First-principles data

AuOSY (space group Cmme, orthorhombic) by SevenNet-l3i5 (machine-learned potential) => incompressibility 95 GPa
BaZnAlGa2 (space group Imm2) by PET-OMAD-S (machine-learned potential) => incompressibility 51 GPa
Ge5Pb3 (space group R3m, rhombohedral) by MACE-MPA-0 (machine-learned potential) => incompressibility 39 GPa
GdGePt3 (space group P4mm, tetragonal), keeping the ScPt3Ge lattice by DFT-r2SCAN => incompressibility 149 GPa
B3Cr2 (space group Cmcm, orthorhombic) by MACE-MPA-0 (machine-learned potential) => incompressibility 306 GPa
O3PbW (space group Cmmm, orthorhombic) by SevenNet-0 (machine-learned potential) => incompressibility 154 GPa
Cd4HgSe6Zn (space group P3m1, trigonal) by PET-OMAD-S (machine-learned potential) => incompressibility 52 GPa
AsBa4Te3 (space group Pm-3m, cubic) by DFT-r2SCAN => incompressibility 31 GPa
Ag2STe (space group Cmc2_1, orthorhombic) by DFT-PBEsol => incompressibility 57 GPa
Hf6Ta (space group I4/mmm, tetragonal) by PET-MAD-S 1.6 (machine-learned potential) => incompressibility 85 GPa
C5H9NSe3S (space group P1, triclinic) by MACE-MPA-0+D3(BJ) (machine-learned potential) => incompressibility 10 GPa
S2Sb2Se (space group R-3m, rhombohedral) by HSE06+D3 => incompressibility 28 GPa
Cr5Re (space group Cmmm, orthorhombic) by SevenNet-l3i5 (machine-learned potential) => incompressibility 228 GPa
magnesium sulfide (space group P6_3mc, hexagonal), initially P63mc by PET-OMAD-S (machine-learned potential) => incompressibility 56 GPa [expt.: MgS (Fm-3m): bulk modulus 78.9 GPa (powder, high-pressure equation of state)]
Co2FePd (space group P3m1, trigonal) by EAM (force field) => incompressibility 164 GPa
BeSb2Si (space group Amm2, orthorhombic) by PET-OMat-S (machine-learned potential) => incompressibility 56 GPa
germanium disulfide (space group P3_121, trigonal) by DFT-PBEsol => incompressibility 28 GPa [expt.: GeS2 (amorphous): bulk modulus 13.5 GPa]
Ba2PbS4Sr (space group P2/m, monoclinic) by PET-MAD-S 1.6+D3(BJ) (machine-learned potential) => incompressibility 51 GPa
MgCd2Zn3S6 (space group P3m1), P3m1 order with 21% unlike pairs by PET-MAD-S 1.6+D3(BJ) (machine-learned potential) => incompressibility 68 GPa
AlFe2GaIr4 (space group P4/mmm, tetragonal) by DFT (LDA) => incompressibility 271 GPa
B2F2O3Sn (space group P31m, trigonal) by DFT-HSE06 => incompressibility 63 GPa
Pd7Ta6 (space group R-3m, rhombohedral) by PET-OMat-S (machine-learned potential) => incompressibility 198 GPa
Nb6MoPd (space group Cmmm) by MACE-MPA-0 (machine-learned potential) => incompressibility 195 GPa
Al3AsGa4P6 (space group R3m, rhombohedral) by MACE-MPA-0 (machine-learned potential) => incompressibility 86 GPa